DFT results

Formula; Symmetry; Case; Method; Remark; Result; observed
ordered Mg₀.₅Zn₀.₅O; I4₁/amd, #141; under uniaxial strain of -2.4% in the [001] direction; hybrid DFT (HSE06); -; calculated Eg (direct) 4.973 eV; Mg0.5Zn0.5O (alloy, P63mc): band gap 4.5 eV (film)
SrBiBS₄; C2/m, #12; -; PET-OMAD-S (machine-learned potential); -; average volume per atom 22.2 Å³/atom; -
CdPd₂Cu; Fm3̄m, #225; -; hybrid DFT (HSE06); -; formation energy -0.42 eV/atom; -
Pt7Ag; Fm-3m; -; DFT-LDA; doubtful; density of states N(E) averaged over approximately EF ± 0.2 eV 1.362 states/eV per atom; -
Ti2WZn; Fm-3m; -; vdW-DF2; -; "density of states N(E) averaged over approximately EF ± 0.2 eV 1.059 states/eV per atom; average vF 2.775 10⁵ m/s"; -
CaBiSbTiO₆; R3, #146; -; DFT (r2SCAN); doubtful: the cell and its end members may not have kept one structure; energy relative to the composition-weighted average of CaBi₂TiO₆ and CaSb₂TiO₆ in their R3 forms 34.17 meV atom⁻¹; -
SrTa₂S₄O₂; C2, #5; -; rMS-RPBEl; -; formation energy -1.67 eV/atom; -
RaAuOF; P4/nmm; -; DFT (r2SCAN); without LO-TO splitting; top zone-centre optical mode 340 cm^-1; -
In₄P₂AsSb; P3m1, #156; -; hybrid DFT (HSE06); without LO-TO splitting; top zone-centre optical mode 326 cm^-1; -
HBiS2; C2/m; -; HSE06+D3(BJ); -; average volume per atom 22.2 Å³/atom; -
MgScNO; Pmma, #51; -; BEEF-vdW; -; lowest zone-center optical phonon frequency (negative if imaginary) 123.9 cm^-1; -
HgZnSeTe; P3m1; -; Stillinger-Weber (force field); -; "second-order elastic constant C44 17.20 GPa; VRH Poisson's ratio 0.346; polycrystalline P-wave velocity 3.309 km/s; transverse wave speed cT in a polycrystalline solid 1.607 km/s; ΘD (elastic) 177.5 K"; -
ordered Cs₁.₅Rb₀.₅Te; P4̄m2, #115; -; DFT (PBEsol); without LO-TO splitting; top zone-centre optical mode 80 cm^-1; -
Ni3In; P63/mmc; +4.5% biaxial strain in the (11-20) plane; WC; -; magnetization M 0.13 μ_B/atom; -
Y₄RuAg₃; P4/mmm, #123; -; rev-vdW-DF2; -; average volume per atom 22.3 Å³/atom; -
Mg4MnSe2Te3; Imm2; on the lattice of Cd4MnSe2Te3; hybrid DFT (HSE06); -; magnetization M 0.50 μ_B/atom; -
Ba₂Zn₂SiGa; P6̄m2, #187; -; PET-MAD-S 1.6 (machine-learned potential); -; bulk modulus K 39 GPa; -
CaMg2Se2S; Imm2; -; DFT-LDA; -; hole effective mass (harmonic mean over directions) 0.412 m_e; -
Ba₂HgCu; R3m, #160; -; HISS; -; "density of states N(E) averaged over approximately EF ± 0.2 eV 0.822 states/eV per atom; average vF 3.848 10⁵ m/s"; -
In4P3Sb; Pmm2; -; hybrid DFT (HSE06); -; average volume per atom 27.8 Å³/atom; -
SrYZn₂Ga₂; P3̄m1, #164; -; DFT (PBEsol); -; average volume per atom 21.7 Å³/atom; -
Mg5Se4Te; R3m; -; LAK; -; calculated bandgap 2.47 eV; -
CoGe2; Fm-3m; -; mBEEF; -; "density of states N(E) averaged over approximately EF ± 0.2 eV 0.436 states/eV per atom; average vF 6.250 10⁵ m/s"; -
ScAg₂Ga₂; I4/mmm, #139; at the lattice parameters of YAg₂Ga₂; hybrid DFT (HSE06); -; calculated bandgap 0.00 eV; -